Computed values

PET-OMat-S (machine-learned potential) predicts that hexagonal Hf3IrPdIn3 (No. 174) ((11-20)-plane biaxial strain: +2%) has an atomic volume of 21 Å³ per atom.

LDA gives cubic MnFe2Si (No. 225) ((001)-plane biaxial strain: -2%) an atomic volume of 10 Å³ per atom. In experiments on unstrained MnFe2Si (Fm-3m), the volume is 10.92 Å³/atom (diffraction).

MACE-MPA-0 (machine-learned potential) gives tetragonal strontium titanium oxide (No. 87) an atomic volume of 15 Å³ per atom. Experiment gives SrTiO3 (Pm-3m) a volume of 11.85 Å³/atom (diffraction).

LDA predicts that cubic Sc4NO3 (No. 221) has an atomic volume of 11 Å³ per atom.

r²SCAN gives tetragonal TiNi2Pt (No. 123) ((001)-plane biaxial strain: -3%) an atomic volume of 12 Å³ per atom.

r²SCAN gives rhombohedral CaY2ZrO6 (No. 146) an atomic volume of 14 Å³ per atom.

PET-MAD-S 1.6 (machine-learned potential) predicts that Ca6STeSe4 (C2/m) has an atomic volume of 27 Å³ per atom.

r²SCAN predicts that cubic Pd2CuAl (No. 225) has an atomic volume of 14 Å³ per atom.

LDA predicts that hexagonal beryllium selenide (No. 194) (external pressure of 2 GPa) has an atomic volume of 14 Å³ per atom.

PET-OMAD-S (machine-learned potential) gives orthorhombic Mg2CdHg2Te5 (No. 21) an atomic volume of 34 Å³ per atom.

PET-OMat-S (machine-learned potential) gives trigonal CaZn5Se2Te4 (No. 156) an atomic volume of 30 Å³ per atom.

LDA predicts that orthorhombic Al4PAsSb2 (No. 38) (external pressure of 1 GPa) has an atomic volume of 25 Å³ per atom.

r²SCAN gives orthorhombic EuAu (No. 63) ((001)-plane biaxial strain: +0.8%) an atomic volume of 27 Å³ per atom.

r²SCAN+D3(BJ) predicts that monoclinic Hf2NbSnS8 (No. 10) (ε_[001] = -1%, uniaxial) has an atomic volume of 22 Å³ per atom.

PBEsol predicts that orthorhombic HfInSn (No. 63) has an atomic volume of 22 Å³ per atom.

PBEsol predicts that tetragonal CoNb6 (No. 139) (ε_[001] = +1.5%, uniaxial) has an atomic volume of 16 Å³ per atom.

r²SCAN predicts that tetragonal Hf2TiGe2 (No. 127) has an atomic volume of 18 Å³ per atom.

CHGNet 0.3.0 (machine-learned potential) gives Sr2UMgO6 (Fm-3m) an atomic volume of 14 Å³ per atom.

PBEsol predicts that orthorhombic Sr2Ti2O5 (No. 47) has an atomic volume of 13 Å³ per atom.

LDA gives orthorhombic PbZnSe2 (No. 59) an atomic volume of 25 Å³ per atom.

r²SCAN+D3(BJ) gives monoclinic CdSbO2F (No. 11) (ε_[010] = -1%, uniaxial) an atomic volume of 15 Å³ per atom.

r²SCAN+rVV10 predicts that rhombohedral Bi4SeS2 (No. 166) has an atomic volume of 29 Å³ per atom.

r²SCAN predicts that Si4Se5S (C2/m) has an atomic volume of 21 Å³ per atom.

PET-OMAD-S (machine-learned potential) gives monoclinic Ca4In4AsP3 (No. 6) an atomic volume of 25 Å³ per atom.